Computed values

BiNiSrBaO$_{6}$ (space group No. 119) by DFT (r2SCAN) → atomic volume 13.2 Å³ per atom
CuAgCo (space group No. 12) by DFT (r2SCAN) → N(E) within ~0.2 eV of E$_{F}$ 0.520 states/eV per atom, spin polarisation in the vicinity of the Fermi level -52.95 %, largest single-site spin moment (m$_{max}$) 1.953 μ_B
NbTi$_{5}$C$_{3}$ (space group No. 12), Mg substitutional on Ti (MgTi) (site 2 of 4), 1 in 20 by DFT (r2SCAN) → lattice parameter along the a axis 9.558 Å, unit-cell parameter b 7.096 Å, c-axis lattice parameter 7.853 Å, ⟨d$_{NN}$⟩ (dopant site, 3-fold coordination) 2.205 Å, relative change in mean atomic volume 0.465 %
Sr$_{3}$SiO$_{5}$ (space group No. 130), Bi substitutional on Sr (BiSr) (6-fold site), 1 in 12 by DFT (r2SCAN) → total spin moment m$_{s}$ of the cell 1 μ_B, largest single-site spin moment (m$_{max}$) 0.213 μ_B
rocksaline MoMgN$_{2}$, Mn substitutional on Mg (MnMg), 12.5% Mn by DFT (PBEsol) → total spin moment m$_{s}$ of the cell 5 μ_B, largest single-site spin moment (m$_{max}$) 3.898 μ_B
Sc3Pd2 (space group P4/mbm), (100) surface, 10.9 Å film by hybrid DFT (HSE06) → N(E) within ~0.2 eV of E$_{F}$ 0.622 states/eV per atom
CaLa2Pd (space group Pnma), (001) surface, 9.6 Å film by PET-OMAD-S (machine-learned potential) → γ$_{surf}$ 0.66 J m-2
NbW$_{3}$Ta (space group No. 42) by DFT (r2SCAN) → N(E) within ~0.4 eV of E$_{F}$ 0.585 states/eV per atom, Hill shear modulus 96.42 GPa, Young's modulus (Voigt–Reuss–Hill average) 257.8 GPa, ν$_{H}$ 0.337, polycrystalline longitudinal sound velocity 4.868 km s⁻¹, isotropic aggregate V$_{S}$ 2.415 km s⁻¹
InPtTi (space group No. 189) by BEEF-vdW → computed E$_{g}$ 0.00 eV
SnFr$_{2}$I$_{4}$, slab model of the (100) surface, about 12 Å thick (on the ordered crystal's own axes), with Cl for the outermost I by SCAN+rVV10 → EA 3.06 eV
KTlSe2 (space group I4/mcm) by DFT (r2SCAN) → Hill shear modulus 12.95 GPa, Young's modulus (Voigt–Reuss–Hill average) 32.53 GPa, C11 38.47 GPa, C12 12.30 GPa, C13 8.49 GPa, C33 68.79 GPa
In$_{5}$Ag$_{2}$Ca (space group No. 71), Cu substitutional on Ag (CuAg), 1 in 6 by DFT (PBEsol) → ΔE$_{sub}$ 0.15 eV
In$_{4}$Eu (space group No. 12), (100) facet, 11.1 Å film by DFT (r2SCAN) → E$_{vac}$ − E$_{F}$ 3.98 eV
SnNiPtSc (space group No. 216), (110) facet, 6.8 Å film by r2SCAN+rVV10 → γ$_{surf}$ 1.42 J m-2
Al$_{4}$AgNi$_{3}$ (space group No. 123) by DFT-LDA → N(E) within ~0.4 eV of E$_{F}$ 0.348 states/eV per atom
AlFeMnTi (space group No. 216) by DFT (r2SCAN) (remark: doubtful) → lattice parameter along the a axis 6.041 Å, ρ$_{calc}$ 5.593 g/cm3, average nearest-neighbor distance 2.616 Å, average nearest-neighbor distance around Fe (CN = 8) 2.616 Å
Al$_{2}$CrTi$_{3}$C$_{2}$ (space group No. 156), Sc substitutional on Ti (ScTi) (site 3 of 3), 1 in 12 by DFT (r2SCAN) → ΔE$_{sub}$ 0.83 eV
Mg$_{6}$S$_{5}$Se (space group No. 12), Te substitutional on Se (TeSe), 1 in 6 by SCAN+rVV10 (remark: doubtful: it includes the strain energy of another functional's geometry) → ΔE$_{sub}$ 1.71 eV
NiBaSe$_{2}$O$_{8}$ (space group No. 148), N substitutional on O (NO) (3-fold site), 1 in 32 by DFT (r2SCAN) → total spin moment m$_{s}$ of the cell 9 μ_B, largest single-site spin moment (m$_{max}$) 1.756 μ_B
Ag2CdSiS4 (space group Pmn21), Hg substituting for Cd, 1 in 4 by vdW-DF2 → computed largest E$_{g}$ near the Fermi energy 1.122 eV, computed occupied-unoccupied gap 1.122 eV [experiment: undoped Ag2CdSiS4 (Pmn21): band gap 2.56 eV (powder, diffuse reflectance)]
Mo$_{2}$La$_{2}$C$_{3}$ (space group No. 12) by PET-MAD-S 1.6 (machine-learned potential) → lowest Γ-point phonon frequency excluding acoustic modes (imaginary reported as negative) 87.78 cm^-1
AgPd$_{8}$Fe$_{2}$ (space group No. 12), (100) facet, 19.8 Å film by DFT (PBEsol) → E$_{vac}$ − E$_{F}$ 4.60 eV
monoclinic CoGe (space group No. 12) by hybrid DFT (HSE06) → computed E$_{g}$ 0.00 eV [experiment: CoGe (P213): band gap 0 eV (metallic, no gap)]
PtHf$_{10}$Sb$_{5}$ (space group No. 5), neutral Sb-on-Hf antisite defect (SbHf) (15-fold site), 32-atom cell by DFT (r2SCAN) → mean outward relaxation of the nearest neighbours around the defect 0.036 Å, maximum displacement of a host atom from its unrelaxed position 0.289 Å